Benchmark for Bi2CuO4 (P4/ncc)

Volume. Calculations give 15.08 Å³/atom with DFT (r2SCAN), 15.32 Å³/atom with hybrid DFT (HSE06), 15.11 Å³/atom with r2SCAN+U, 14.75 Å³/atom with DFT (PBEsol), 14.73 Å³/atom with r2SCAN+rVV10 and 14.76 Å³/atom with r2SCAN+U+rVV10. In the lab it is 14.96 Å³/atom (75 K, diffraction), 15.04 Å³/atom (diffraction) and 14.96 Å³/atom (2 K, diffraction).

Density. Calculations give 8.57 g/cm³ with r2SCAN+U, 8.76 g/cm³ with r2SCAN+U+rVV10, 8.78 g/cm³ with r2SCAN+rVV10, 8.45 g/cm³ with hybrid DFT (HSE06), 8.77 g/cm³ with DFT (PBEsol) and 8.58 g/cm³ with DFT (r2SCAN). Measurements give 8.64 g/cm³ (kusachiite, X-ray density), 8.5 g/cm³ (kusachiite) and 8.56 g/cm³.

Band gap. Calculations give 1.26 eV with r2SCAN+rVV10, 1.81 eV with r2SCAN+U, 3.09 eV with hybrid DFT (HSE06), 1.75 eV with r2SCAN+U+rVV10, 1.32 eV with DFT (r2SCAN) and 0.49 eV with DFT (PBEsol). In the lab it is 1.8 eV (p-type) and 1.75 eV.